Simulation summary

When FeHfTaO6 (space group P42nm) is calculated with PBE, the volume is 11.9 Å³/atom.
We ran r2SCAN+U on PbCoTc2O6 (space group R3) and found that its volume is 11.8 Å³/atom.
When Li2SrGeS4 (space group I-42m) is calculated with HSE06, the volume is 21.0 Å³/atom. Experimentally, it has a volume of 20.73 Å³/atom (293 K, diffraction).
When dicalcium cuprate (Ca2CuO3) (space group Immm) is calculated with r2SCAN+rVV10, the volume is 12.3 Å³/atom. In experiments on it, the volume is 12.56 Å³/atom (diffraction).
We ran r2SCAN on Sr2BiFeO6 (space group P21/c) and found that its volume is 13.2 Å³/atom.
We ran r2SCAN+rVV10 on Gd3MgAu4 (space group Im-3m) and found that its volume is 22.1 Å³/atom.
We ran r2SCAN+rVV10 on KAuSe (space group Cmcm) and found that its volume is 28.6 Å³/atom. Measurements on it find a volume of 29.27 Å³/atom (diffraction).
When KNaTiO3 (space group C2/c) is calculated with r2SCAN+rVV10, the volume is 14.0 Å³/atom.
We ran optB86b-vdW on IrTeBr (space group Pmmn) and found that its volume is 25.7 Å³/atom.
We ran PBEsol on CsAgCl2 (space group P4/nmm) and found that its volume is 30.0 Å³/atom. Experimentally, CsAgCl2 (Cmcm) has a volume of 29.84 Å³/atom (diffraction).
When Sr3Co2O6 (space group C2/m) is calculated with r2SCAN+U, the volume is 13.6 Å³/atom.
When rutile manganese(II) fluoride is calculated with PBE, the volume is 13.5 Å³/atom. In the lab, it shows a volume of 13.11 Å³/atom (diffraction).